Computed values

Task: estimate the LAK result for CaSb [No. 194] (remark: doubtful: the k-mesh, or the interpolation on it, may be too coarse).
Answer: volume 34 Å³ per atom

Task: estimate the PBEsol+D3 result for delafossite CuInO2 [R-3m].
Answer: volume 14 Å³ per atom
As measured, it has a volume of 13.60 Å³/atom (diffraction).

Task: estimate the PBEsol result for Bi2Cu3Co3 [No. 38] (with the lattice vectors of Co3Cu3Sn2).
Answer: density of states within about 0.2 eV of the Fermi level 0.957 states/eV per atom, spin polarisation near the Fermi level -31.12 % and largest spin moment on one atom 0.854 μB

Task: estimate the AM05 result for CrSnO2 [P63/mmc] (spins parallel).
Answer: largest spin moment on one atom 2.837 μB

Q: What does PBEsol give for GaCo2Ge [No. 225] (under uniaxial strain of +2.25% in the [111] direction)?
A: The volume is 12 Å³ per atom.

Task: estimate the PBEsol result for AgCuCl6 [R-3] (at 4.5 GPa).
Answer: volume 19 Å³ per atom

Q: What does r2SCAN give for Al4GaAs4Sb [No. 44] (-0.75% isotropic strain within the (001) plane)?
A: The mean electron effective mass is 0.20 electron masses.

Task: estimate the r2SCAN result for Sn4Ge3Si3 [No. 44] (-1.5% isotropic strain within the (001) plane).
Answer: energy relative to the unstrained cell 4.512 meV/atom and mean in-plane stress, positive in tension -1.761 GPa

Task: estimate the SevenNet-l3i5 (machine-learned potential) result for KCsTeF6 [No. 149].
Answer: volume 24 Å³ per atom

Task: estimate the PBEsol+DMFT result for VHf2S2Se4 [No. 8] (+2% isotropic strain within the (001) plane).
Answer: largest lasting moment of a d shell in the paramagnet 1.268 μB, largest instantaneous moment of a d shell 2.021 μB and mass enhancement of the quasiparticles 2.264

Q: What does r2SCAN give for In4SiO8 [No. 12] (pressure: 4 GPa)?
A: The volume is 12 Å³ per atom.

Task: estimate the PBEsol result for PbMn4Sc4Si3 [No. 107] (spins antiparallel between neighbouring (110) planes).
Answer: net magnetic moment 0.0 μB per atom

Q: What does r2SCAN give for HgCu2Au [No. 119]?
A: The formation energy is 0.1 eV per atom.

Task: estimate the N12 result for PtHf3 [No. 63].
Answer: volume 20 Å³ per atom

Q: What does vdW-DF-cx give for Pd5CoSi3 [No. 119]?
A: The formation energy is -0.5 eV per atom.

Q: What does PBEsol give for Cs2FeSe2 [Ibam]?
A: The volume is 34 Å³ per atom.